Computed values

orthorhombic YMg₂Ni [Cmcm]
functional: r²SCAN
theoretical band gap: 0.00 eV

tetragonal Hf₂TiSiO₈ [I4̄m2]
functional: r2SCAN+rVV10
theoretical band gap: 4.26 eV

Tl2O [P-3m1]
functional: HSE
theoretical band gap: 0.83 eV

MgSn4Te5 [P3m1]
functional: HSE
theoretical band gap: 0.99 eV

rhombohedral K₄ZnP₂ [R3̄m]
functional: HSE
theoretical band gap: 1.63 eV

hexagonal strontium fluoride [P6̄2m]
functional: HSE
theoretical band gap: 9.04 eV

hexagonal LiAu₃ [P6₃/mmc]
functional: r²SCAN
theoretical band gap: 0.00 eV

hexagonal KSnSb [P6₃mc]
functional: HSE
theoretical band gap: 0.78 eV
expt.: optical gap 0.54 eV (from a Tauc plot for an indirect gap, at an unstated temperature, by diffuse reflectance)

tetragonal Na₂Li₇As₃ [P4/mmm]
functional: HSE
theoretical band gap: 1.51 eV

perovskite-type rubidium niobate [Amm2]
functional: HSE
theoretical band gap: 3.76 eV

tetragonal ZnGa₂TiN₄ [P4̄2m]
functional: DD-r2SCANH with spin-orbit coupling
theoretical band gap: 4.17 eV

monoclinic SiOI₂ [C2]
functional: r2SCAN+rVV10
theoretical band gap: 3.87 eV